| compound | symmetry | theory | remark | result | experiment |
|---|---|---|---|---|---|
| ordered TiSe₀.₅S₁.₅ | Pm, no. 6 | r2SCAN+rVV10 | - | Im ε_inter at ħω = 3 eV 5.2; Im ε_inter at ħω = 5 eV 9.6 | - |
| C₁₁H₁₁N₃O₄ | P1̄, no. 2 | DFT-HSE06 | - | calculated min. direct gap 2.95 eV; calculated energy gap including spin-orbit interaction 2.92 eV | - |
| Fe₃Zn₅ | Cmmm, no. 65 | r2SCAN + spin-orbit coupling | - | spin magnetisation 0.83 T | - |
| K₂MgZn₂Se₄ | C2/m, no. 12 | r2SCAN+rVV10 | - | elastic tensor component C11 55.8 GPa; elastic tensor component C12 18.7 GPa; elastic tensor component C13 18.2 GPa; elastic tensor component C22 86.6 GPa; elastic tensor component C23 16.9 GPa; elastic tensor component C33 60.9 GPa | - |
| C₄H₁₄CdCl₂N₂O₅S | P2₁, no. 4 | r2SCAN+rVV10 shifted to the HSE06 gap | - | principal refractive index at 589 nm (26° from a) 1.62; refractive index along the b axis at 589 nm 1.66; refractive index at 589 nm at 51° to the c axis 1.66 | - |
| LiPu₂Cl₈ | C2/m, no. 12 | r2SCAN+rVV10 | - | volume per atom 24.2 Å³/atom | - |
| KB5O6(OH)4·2H2O | Aea2 | r2SCAN+rVV10 | - | elastic tensor component C11 82.7 GPa; elastic tensor component C12 7.2 GPa; elastic tensor component C13 8.9 GPa; elastic tensor component C22 46.8 GPa; elastic tensor component C23 32.2 GPa; elastic tensor component C33 34.6 GPa | - |
| ScCu₄Ag | F4̄3m, no. 216 | DFT-r2SCAN | - | incompressibility 132 GPa | - |
| C₄H₁₆Fe₃N₄Se₄ | C2/c, no. 15 | r2SCAN+rVV10 | - | volume per atom 10.7 Å³/atom | volume 10.92 Å³/atom (90 K, diffraction) |
| α-NaHg | - | DFT-r2SCAN | - | absorption cross section per unit volume of a small sphere in water from 400 to 700 nm 38 μm²/μm³; absorption cross section per unit volume of a small sphere in water from 700 to 1350 nm 3.4 μm²/μm³ | - |
| Sr3SbO6 | R-3 | DFT-r2SCAN | - | bare plasma frequency ωpl 0.96 eV; Fermi velocity vF (rms) 0.87 ×10⁵ m/s; figure of merit ρ0λ 49.7 ×10⁻¹⁶ Ω m²; smallest principal plasma frequency 0.81 eV; maximum Drude plasma frequency 1.02 eV; best-axis ρλ 44.8 ×10⁻¹⁶ Ω m² | - |
| Ni₃Au₂In₂ | R3̄m, no. 166 | DFT-r2SCAN | - | N(EF) with SOC 0.56 per eV per atom | - |
| Rb₂BaNb₂O₇ | C2/m, no. 12 | r2SCAN shifted to the HSE06 gap | - | n(0) 2.04; ε_inf 4.17; index of refraction at 589 nm 2.10; long-wavelength birefringence 0.073; Δn at 589 nm 0.076; Abbe no. 24 | - |
| Y₂Pt₅Au | Pbam, no. 55 | DFT-r2SCAN | - | volume per atom 17.5 Å³/atom | - |
| Cs₃Cu₃P₂ | R3̄m, no. 166 | r2SCAN+rVV10 | - | volume per atom 27.9 Å³/atom | - |
| CaPdAu₃ | Cmcm, no. 63 | DFT-r2SCAN | elastically unstable | crystallographic density Dx 12.2 g cm⁻³ | - |